DFT (r2SCAN) gives orthorhombic Al2O3 (alumina) (Cmc21, no. 36) a formation energy per atom of -3.27 eV atom⁻¹. When Al2O3 (corundum, R-3c) is measured, the formation enthalpy is -1675.7 kJ/mol (single crystal, 298.15 K, combustion calorimetry).
DFT (PBEsol) predicts that orthorhombic La2MgBe2Si4 (Cmmm, no. 65) has a V/N of 20.2 Å³ per atom.
DFT (r2SCAN) predicts that cubic V6RhGa (Pm-3, no. 200) has a current spin polarization (I_maj − I_min)/(I_maj + I_min) of 0.0 %.
r2SCAN+rVV10 predicts that Sc3NiC4 (Immm) has a formation energy per atom of -0.57 eV atom⁻¹.
r2SCAN+rVV10 predicts that monoclinic PHF2 (P21/m, no. 11) has a calculated minimum vertical gap between the valence and conduction bands of 3.48 eV.
a learned potential, harmonic, on a structure that the potential relaxed and DFT didn't predicts that hexagonal BaPtAs (P-6m2, no. 187) has a lowest Γ-point optical phonon frequency from a machine-learned potential (negative if imaginary) of 74 1/cm, a highest Γ-point phonon frequency without LO-TO splitting (machine-learning potential) of 205 1/cm, a lowest phonon frequency at cell-doubling wavevectors from a machine-learning potential (negative if imaginary) of 53 1/cm, an imaginary soft-mode frequency from an ML potential (most negative value, 0 if none) of 0 1/cm, a maximum phonon frequency (machine-learning potential) of 211 1/cm and an average vibrational frequency calculated with a machine-learned force field of 107 1/cm.
DFT (r2SCAN) predicts that triclinic PbCuAsO4 (P-1, no. 2) has a m*_DOS,e of 0.82 m₀, a lightest principal electron mass of 0.57 m₀, a largest principal value of the conduction-band effective mass tensor of 1.42 m₀, an energy of the next band above the CBM at the same k-point, relative to the CBM of 1.16 eV, a hole density-of-states effective mass of 12.07 m₀ and a smallest principal effective mass of holes of 6.08 m₀.
r2SCAN+rVV10 predicts that orthorhombic RbCl3 (P212121, no. 19) has a V/N of 29.4 Å³ per atom.
DD-r2SCANH with spin-orbit coupling predicts that tetragonal Sr2TiO4 (strontium orthotitanate) (P4/mmm, no. 123) has a calculated band gap E_g of 4.24 eV. As measured, Sr2TiO4 (I4/mmm) has a band gap of 3.25 eV (powder, photoelectrochemical photocurrent spectrum).
DFT (r2SCAN) predicts that tetragonal TbCo2Si2 (I4/mmm, no. 139) has a V/N of 14.5 Å³ per atom. Measurements on it find a volume of 14.82 Å³/atom (diffraction).
DFT (r2SCAN) predicts that Cs2Tl2V2O7 (P3m1) has a V/N of 20.2 Å³ per atom.
DFT (r2SCAN) predicts that orthorhombic Ba2SrSi (Pnma, no. 62) has a calculated band gap E_g of 0.00 eV.
r2SCAN+rVV10 gives monoclinic Pb2(NO3)F3 (Cm, no. 8) a V/N of 15.0 Å³ per atom.
r2SCAN+rVV10 predicts that triclinic CaSn2F6 (P-1, no. 2) has a mass density of 4.52 g/cm³, a decomposition energy (negative if stable) of -8 meV atom⁻¹ and a cohesive energy per atom of 4.67 eV atom⁻¹.
DFT (PBEsol) predicts that hexagonal Mo2AlB (P63/mmc, no. 194) has a mass density of 7.12 g/cm³ and a DOS(E_F) of 0.63 per eV per atom.
DFT-LDA gives rhombohedral Tl6Si2O7 (R-3, no. 148) a V/N of 20.7 Å³ per atom.
r2SCAN+rVV10 predicts that trigonal In3SbTe2 (IST) (P-3m1, no. 164) has a mass density of 6.91 g/cm³, a decomposition energy (negative if stable) of 51 meV atom⁻¹, a cohesive energy per atom of 2.91 eV atom⁻¹ and a DOS(E_F) of 0.28 per eV per atom.
DFT (PBEsol) predicts that tetragonal CaOsB (P4/nmm, no. 129) has a magnetic moment of 0.00 μB per atom.
r2SCAN+rVV10 gives rhombohedral BaSiF6 (barium hexafluorosilicate) (R-3, no. 148) a formation energy per atom of -3.89 eV atom⁻¹. In experiments on BaSiF6 (R-3m), the formation enthalpy is -2894 kJ/mol (298 K).
r2SCAN+D4 with independent particles and HSE06's gap, at 435 nm gives monoclinic NbOBr2 (niobium oxide dibromide) (C2, no. 5) (gap: HSE06, wavelength: 435, thickness: 500) a n(435 nm) of 2.85 and an optical birefringence at 435 nm of 1.125.
r2SCAN+rVV10 predicts that monoclinic RbBrClF (P21/m, no. 11) has a magnetic moment of 0.00 μB per atom.
DFT (r2SCAN) predicts that Li5Tl2 (R-3m) has a magnetic moment of 0.00 μB per atom.
HSE06 with spin-orbit coupling predicts that KCu2As (P4/nmm) has a HSE06 direct–fundamental gap difference including SOC of 0.00 eV and a SOC-induced band gap narrowing (HSE06) of 0.02 eV.
DFT (r2SCAN) gives monoclinic CrRuP4 (P2/m, no. 10) a formation energy per atom of -0.53 eV atom⁻¹.
r2SCAN, from the optical spectrum predicts that CrB-type VB (Cmcm) has an intraband plasma frequency of 4.12 eV.
DFT (r2SCAN) predicts that trigonal K2Lu3Zn6Ge4 (P-3m1, no. 164) has a formation energy per atom of -0.43 eV atom⁻¹.
DFT (r2SCAN) gives monoclinic Sc5MgCoRu (Cm, no. 8) a current spin polarization (I_maj − I_min)/(I_maj + I_min) of -7 %, a smallest principal value of the plasma frequency tensor of 1.35 eV, a largest plasma energy ħω_p along any direction of 1.65 eV, a ρ_0λ of 36.8 10⁻¹⁶ Ω m², a resistivity–mean free path product along the most favorable axis of 30.4 10⁻¹⁶ Ω m² and a resistivity × electron MFP, worst axis of 43.3 10⁻¹⁶ Ω m².
DFT (r2SCAN) gives rhombohedral Ag3AuO2 (R-3m, no. 166) a magnetic moment of 0.00 μB per atom.
DFT (r2SCAN) gives švenekite (calcium dihydrogen arsenate) a formation energy per atom of -1.56 eV atom⁻¹.
DFT (r2SCAN) gives orthorhombic LiC (Cmcm, no. 63) a mass density of 1.90 g/cm³, a decomposition energy (negative if stable) of 158 meV atom⁻¹, a cohesive energy per atom of 4.53 eV atom⁻¹ and a DOS(E_F) of 0.17 per eV per atom. Experiment gives LiC (orthorhombic, Immm) a density of 1.3 g/cm³.
r2SCAN, from the optical spectrum predicts that rhombohedral Hf2CN (R-3m, no. 166) has an intraband plasma frequency of 6.94 eV.
DFT (r2SCAN) predicts that Li10Hf2MoN8 (P21) has a mass density of 5.07 g/cm³ and a decomposition energy (negative if stable) of 44 meV atom⁻¹.